DFT results

formula, space group, case, theory, remark, result, expt.
tetragonal Pd4Pt3Fe8Mn, P4mm, -, TM, -, electronic DOS in a window of about ±0.4 eV centered on the Fermi energy 0.699 states/eV per atom; DOS spin polarization near E_F -29.52 %; max. atomic spin moment m_s 3.121 μ_B, -
cubic GeSiO4, F-43m, -, LDA, doubtful: it includes the strain energy of another functional's geometry, ΔH_f -2.45 eV atom⁻¹, -
cubic PtCs2I6, Fm-3m, -, PBEsol, -, electron effective mass 0.32 m_e, -
orthorhombic AgYBaSe3, Cmcm, -, HSE06, -, calculated E_g (direct) 2.425 eV, -
Mo3GaC2, P63/mmc, -, PBEsol, -, compression modulus 238 GPa, -
trigonal Ga2MnV3C2, P-3m1, "P-3m1 ordering, 17% unlike pairs", PET-OMat-S (machine-learned potential), -, volume 11.8 A^3/atom, -
MnCo2Ni, P4/mmm, -, PET-OMat-S (machine-learned potential), not the ground state; without LO-TO splitting, top zone-centre optical mode 237 cm⁻¹, -
tetragonal Ga4InHgSe8, P-42m, -, LDA, doubtful: it includes the strain energy of another functional's geometry, ΔH_f -0.44 eV atom⁻¹, -
monoclinic C4H5N2O3P, P21/c, at 4 GPa, r2SCAN+D3(BJ), -, volume 8.5 A^3/atom, "C4H5N2O3P (P21/c) at ambient pressure: volume 10.90 Å³/atom (293 K, diffraction)"
monoclinic V2HgZnO7, C2/m, "C2 ordering, 67% unlike pairs", r2SCAN, -, density 5.443 g/cm^3; ⟨d_NN⟩ 1.786 Å; cell parameter a 10.71 Å; unit-cell edge length b 8.732 Å; unit-cell edge length c 6.917 Å; β (conventional cell) 115.1 deg, -
monoclinic Bi4Sb3Se, Pm, using the Bi4As3Se cell parameters, PBEsol, -, calculated energy gap 0.00 eV, -
orthorhombic CdCa2O3, Immm, -, r2SCAN+D3(BJ), -, ΔH_f -2.64 eV atom⁻¹, -
Ruddlesden–Popper Cr3Sr4O10, -, -, CHGNet 0.3.0 (machine-learned potential), not the ground state, volume 12.5 A^3/atom, -
tetragonal IrK2Br5, P4/mmm, -, MACE-MPA-0 (machine-learned potential), -, min. optical phonon freq. at Γ (imag. as negative) -39.13 cm⁻¹, -
elpasolite ScNaCs2Cl6, -, using the Cs2NaTbCl6 cell parameters, PBEsol, -, Hill-averaged Poisson ratio 0.238; longitudinal sound speed in the polycrystalline material 2.949 km/s; transverse acoustic velocity v_T in polycrystalline form 1.730 km/s; Θ_D (elastic) 182.9 K, -
hexagonal SiO2, P6322, uniaxial strain ε = -3% along [1-100], HSE06, "doubtful: the cells may differ in a second way, such as a distortion that only some of them made, so their differences needn't come from the stated change", calculated energy gap 7.40 eV, "SiO2 (P3221): optical gap 8.5 eV (the onset of absorption, not the exciton's peak, at 80 K, by optical absorption, on a single crystal)"
orthorhombic SnZnO2, Imma, -, evGW0@r2SCAN, -, calculated energy gap 2.66 eV, -
tetragonal Hg2PdZr, P4/mmm, -, r2SCAN, -, cell parameter a 4.154 Å; unit-cell edge length c 4.605 Å; density 12.51 g/cm^3; ⟨d_NN⟩ 2.937 Å, -
Co2PdNi4, I4mm, -, r2SCAN, doubtful: it includes the strain energy of another functional's geometry, ΔH_f 0.04 eV atom⁻¹, -
orthorhombic Hg3STe2, Imm2, -, HSE06, doubtful: it includes the strain energy of another functional's geometry, ΔH_f -0.23 eV atom⁻¹, -
GdAg2In, P4/mmm, P4/mmm order with 67% unlike pairs, r2SCAN, doubtful: it includes the strain energy of another functional's geometry, ΔH_f -0.20 eV atom⁻¹, -
rhombohedral Al2Co4FeCr, R-3m, -, HSE06, -, ΔH_f -0.26 eV atom⁻¹, -
CrB-type VB, Cmcm, uniaxial strain ε = -3% along [010], r2SCAN+rVV10, -, calculated energy gap 0.00 eV, "unstrained VB (Cmcm): band gap 0 eV (metallic, no gap)"
hexagonal InZnY, P-6m2, -, r2SCAN, -, ΔH_f -0.55 eV atom⁻¹, -
orthorhombic Ni2Pt2CoFe3, Pmmm, uniaxial strain ε = -0.75% along [100], PBEsol, -, volume 12.0 A^3/atom, -
tetragonal MnNa2RbO4, I-4, using the RbNa2ReO4 cell parameters, HSE06, doubtful, harmonic mean of the directional hole effective masses 3.575 m_e, -
cubic SnCd3O, Pm-3m, using the Ca3SnO cell parameters, OFR2, -, calculated energy gap 0.00 eV, -
Zr4CuZnGa2, R-3m, -, PBEsol, -, ΔH_f -0.38 eV atom⁻¹, -
ZrTiPd2, P4/mmm, -0.5% biaxial strain in the (001) plane, HSE06, -, electronic DOS in a window of about ±0.2 eV centered on the Fermi energy 0.607 states/eV per atom; average Fermi velocity 5.181 10⁵ m/s, -
cubic AlFeCuTi, F-43m, -, HSE06, -, compression modulus 170 GPa, -
monoclinic InZnSiN3, Cc, -, HSE06, -, calculated energy gap 2.89 eV, -
orthorhombic Al2B2N3As, Imm2, -, HLE16, -, electron effective mass 0.61 m_e, -